Computed values

We ran DFT-r2SCAN on LaRh3Pb2 (P6/mmm) and found that its mass per unit volume is 11.26 g cm⁻³, its E_hull (compound itself excluded from the hull) is 108 meV/atom, its cohesive energy Ec is 4.69 eV/atom and its density of states at the Fermi level is 0.40 per eV per atom.
When Al4Ni2Sc3 (#63) is calculated with DFT-r2SCAN, the mean atomic volume is 16 Å3/atom.
When MnRb3Br5 (#140) is calculated with DFT-r2SCAN (remark: the magnetic order is undecided), the net magnetic moment μ is 0.0 Bohr magnetons per atom.
When Zr6AlN3 (#11) is calculated with DFT-r2SCAN, the shear modulus is 76 GPa and the elastic modulus is 196 GPa.
We ran DFT-r2SCAN on SrIr2Ga3 (P6/mmm) and found that its bulk modulus K is 121 GPa.
When HfCuRbS3 (#63) is calculated with DFT-r2SCAN (remark: no self-trapped carrier was found), the STH binding energy is 0.00 eV.
When a neutral tellurium monovacancy in AgTlTe (#62) (Te-rich) is calculated with r²SCAN+rVV10, the E_f is 1.9 eV.
We ran DFT-r2SCAN on Co4SmB (#191) and found that its mean atomic volume is 13 Å3/atom.
We ran DD-r²SCANH with spin-orbit coupling on InSiS3 (R-3) and found that its calculated energy gap is 2.6 eV.
We ran DFT (LDA) on C14 Cr2Ta and found that its ΔEf is -0.1 eV/atom. In experiments on Cr2Ta (Fd-3m), the formation enthalpy is -26.99 kJ/mol (298 K, heat capacity combined with earlier thermochemical measurements).
We ran r²SCAN's bands with HSE06's correction to the gap (with spin-orbit coupling) on Sn2CdMgAs4 (#82) (temperature: 300, carriers: holes, doping: 19) and found that its calculated band gap with SOC is 0.76 eV.
When the (100) surface of Li2PdBr4 (lithium tetrabromopalladate) (#12) is calculated with r²SCAN+rVV10 (remark: perhaps lowered by a distortion), the surface energy is 0.3 J m⁻².
When Hg4TeS3 (#31) is calculated with r²SCANh, the ΔEf is -0.2 eV/atom.
When Ga2CoFe5(100) (#115) is calculated with DFT-r2SCAN, the surface energy is 2.0 J m⁻².
We ran DFT-r2SCAN on Hf3YO(221) (#221) and found that its work function Φ is 3.5 eV.
We ran DFT-r2SCAN on GaCsP (#71) and found that its mass per unit volume is 3.91 g cm⁻³, its E_hull (compound itself excluded from the hull) is 37 meV/atom and its cohesive energy Ec is 2.79 eV/atom.
When MoNb2O6 (#162) is calculated with r²SCAN+rVV10, the shear modulus is 91 GPa and the elastic modulus is 236 GPa.
We ran r²SCAN+rVV10 on ZnAlSbTe (Pmm2) and found that its ΔEf is -0.3 eV/atom.
We ran r²SCAN, quasi-harmonic to first order on Zr3O (#155) and found that its direction-averaged linear expansion coefficient αL(300 K) computed with the r2SCAN functional is 7.1 10⁻⁶/K, its average linear thermal expansion coefficient from 300 to 1000 K calculated with r2SCAN is 7.9 10⁻⁶/K, its Grüneisen γ (300 K, r²SCAN) is 1.41 and its isochoric temperature derivative of pressure at room temperature from r2SCAN is 2.93 MPa/K.
We ran DFT-r2SCAN on SnRhS (#14) and found that its shear modulus is 73 GPa and its elastic modulus is 184 GPa.
When NdCa2SbO6 (#14) is calculated with DFT-r2SCAN, the shear modulus is 68.6 GPa and the elastic modulus is 177 GPa.
When interstitial Cs in Sb2AsS2 (C2/m) is calculated with r²SCAN+rVV10, against HSE06's band edges, the donor depth below Ec is 0.03 eV, the acceptor energy level EA measured from the top of the valence band is 0.61 eV and the min(ET − EV, EC − ET) for the deepest defect level is 0.03 eV.
When Cd4Te3Se (I-42m) is calculated with r²SCAN+rVV10, the ΔEf is -0.6 eV/atom.
When Ag2PbS3 (Cmc21) is calculated with DFT-r2SCAN, the net magnetic moment μ is 0.0 Bohr magnetons per atom.
We ran DFT-PBEsol on NbBO4 (#141) and found that its shear modulus is 154 GPa and its elastic modulus is 388 GPa.
When Sc8Te (#139) is calculated with r²SCAN+rVV10, the E_surf for the lowest-energy termination of the most easily formed face is 0.85 J m⁻² and the electron work function for the energetically most favorable surface orientation and termination is 3.14 eV.
We ran DFT-HSE06 on Ta3PrO9 (#11) (remark: 4f levels left out) and found that its calculated energy gap is 4.8 eV.
We ran r²SCAN+rVV10 on the (001) surface of stannite Cu2HgSiTe4 (I-42m) (remark: may be polar) and found that its surface energy is 0.9 J m⁻².
When InY3Se6(221) (#36) is calculated with r²SCAN+rVV10, the surface energy is 0.6 J m⁻².
When monoclinic NiP2 (C2/c) is calculated with DFT-HSE06, the calculated energy gap is 1.1 eV. Experimentally, NiP2 (C2/c) has a band gap of 0.5 eV (monoclinic, polycrystal, thermal gap extrapolated to 0 K, resistivity vs temperature).
We ran DFT-r2SCAN on Ga3Fe3Mn2 (#65) and found that its net magnetic moment μ is 1.6 Bohr magnetons per atom.
When Hf5SrN7 (#63) is calculated with DFT-r2SCAN, the mass per unit volume is 10.73 g cm⁻³, the E_hull (compound itself excluded from the hull) is -7 meV/atom, the cohesive energy Ec is 7.05 eV/atom and the density of states at the Fermi level is 0.11 per eV per atom.